SevenNet-0 (machine-learned potential) gives cubic NbCu7 (Fm-3m) ((001) biaxial strain, ε = +1.6%) a volume of 13 Å³/atom. PBEsol gives L10 PtNi (P4/mmm) a density ρ of 16.43 g/cm3, an average nearest-neighbor distance of 2.603 Å, a lattice constant a of 2.682 Å, a c-axis lattice parameter of 3.565 Å and a Ni-site bond length averaged over the 12 nearest neighbours of 2.629 Å. r²SCAN+D3(BJ) gives rhombohedral Ag2SnCl6 (R-3) ((0001) biaxial strain, ε = -1%) a strain energy of 1.207 meV/atom and a mean biaxial stress (tension positive) of -0.642 GPa. EAM (force field) predicts that monoclinic Fe6PtPd (Cm) has a volume of 12 Å³/atom. r²SCAN+SOC gives Ag2Sn (Cmcm) an E_form of 0.1 eV atom⁻¹. Measurements on unstrained As2S3 (P-1) find a volume of 24.42 Å³/atom (diffraction). rev-vdW-DF2 predicts that triclinic As2S3 (P-1) ((001) biaxial strain, ε = +1%) has a volume of 25 Å³/atom. MACE-MPA-0 (machine-learned potential) gives orthorhombic SrV10O15 (Cmce) (+1% uniaxial deformation along [010]) (remark: doubtful: it relaxed to a cell whose proportions differ from the given one's by over 8%) a strain energy of 0.524 meV/atom and a σ_uniaxial (tensile > 0) of 1.524 GPa. rev-vdW-DF2 predicts that trigonal Ta2W2S7Te (P3m1) has a mean density of states in a window of roughly ±0.4 eV centred on E_F of 0.370 states/eV per atom.